Simulation summary

We ran PBE+D3(BJ) on a (001)-oriented surface of rutile germanium(IV) oxide (11.6 Å thin film) and found that its electron affinity is 6.15 eV.

We ran PBE on Lu substituting for Ca in CaF2 in I4/mmm (under +1% of biaxial strain in the (001) plane, 1 in 8) and found that its calculated gap between filled and empty levels is 0.000 eV.

When a nanosheet of ordered AlTe0.25Se0.25S0.5 is calculated with r2SCAN (remark: doubtful), the electron affinity is 3.85 eV.

We ran PBEsol on a (100)-oriented surface of alpha-ThSi2-type strontium disilicide (4.4 Å thin film) and found that its calculated band gap is 0.00 eV. As measured, bulk SrSi2 (SrSi2 type, P4332) has a band gap of 0.04 eV (thermal gap from carrier density at 180-300 K, Hall carrier density).

When the (110) surface of quaternary Heusler VFeCoAl in F-43m (4.0 Å film) is calculated with r2SCAN (remark: doubtful), the density of states within about 0.2 eV of the Fermi level is 0.828 states/eV per atom, the spin polarisation near the Fermi level is -31.65 % and the largest spin moment on one atom is 2.189 μB.

When Si7C in P-43m is calculated with Tersoff (force field), the bulk modulus is 122 GPa.

We ran PBEsol on a (100)-oriented surface of D0a Ni3Ta (6.4 Å thin film) (remark: doubtful: it includes the strain energy of another functional's geometry) and found that its surface energy is 2.78 J/m².

When Mg2Sr in P6_3/mmc is calculated with PBE, the density of states within about 0.4 eV of the Fermi level is 0.690 states/eV per atom.

We ran PBE on the (100) surface of ZrO2 in P42/nmc (5.4 Å film) and found that its electron affinity is 2.31 eV. Experimentally, ZrO2 (phase not stated) has an electron affinity of 2.07 eV.

We ran PET-MAD-S 1.6 (machine-learned potential) on the (100) surface of FeB-type TiSi in Pnma (9.8 Å film) and found that its surface energy is 2.66 J/m².

We ran PBE on ScLaBiFeO6 in R3 (remark: not the ground state) and found that its largest spin moment on one atom is 3.943 μB.

When the (100) surface of SrSnP in P4/nmm (4.3 Å film) is calculated with PBEsol, the work function is 3.42 eV.

When TaC in F-43m is calculated with r2SCAN, the volume is 13.9 Å³ per atom. As measured, TaC (Fm-3m) has a volume of 11.04 Å³/atom (diffraction).

When a (100)-oriented surface of hafnium(IV) oxide in Pca2_1 (5.2 Å thin film) is calculated with HSE06@PBE, the ionization potential is 8.65 eV.

We ran PET-OMAD-S (machine-learned potential) on CSi3 in P3m1 and found that its volume is 14.5 Å³ per atom.

When the (010) surface of InGaAlP3 in Cm (5.9 Å film) is calculated with PBE (remark: doubtful: it includes the strain energy of another functional's geometry), the surface energy is 0.77 J/m².

When substitutional P on the Se site (P_Se) (next to 3 Sb) in a sheet of Bi2Sb4Se6Te3 (1 out of 12) is calculated with LDA, the work function is 5.82 eV.

When a (110) slab of Mo2W (approximately 9 Å thick, with Re on the outermost Mo sites) is calculated with r2SCAN+SOC, the density of states within about 0.2 eV of the Fermi level is 0.836 states/eV per atom.

When a (11-20)-oriented surface of rhombohedral elemental antimony (8.7 Å thin film) is calculated with PBE, the surface energy is 0.32 J/m².

We ran PBE+D3(BJ) on Sn3ZrSe8 in P-3m1 and found that its energy of formation is -0.57 eV per atom.

We ran r2SCAN on Cu3Al4 in C2/m and found that its volume is 13.7 Å³ per atom.

We ran vdW-DF on NiCoB in Fmmm and found that its calculated band gap is 0.00 eV.

We ran PW91 on a (110)-oriented surface of CuAuTi2 in P4mm (9.0 Å thin film) and found that its work function is 4.41 eV.

When a (001)-oriented surface of NiPd2RuGe2 in P-4m2 (6.4 Å thin film) is calculated with r2SCAN, the work function is 4.71 eV.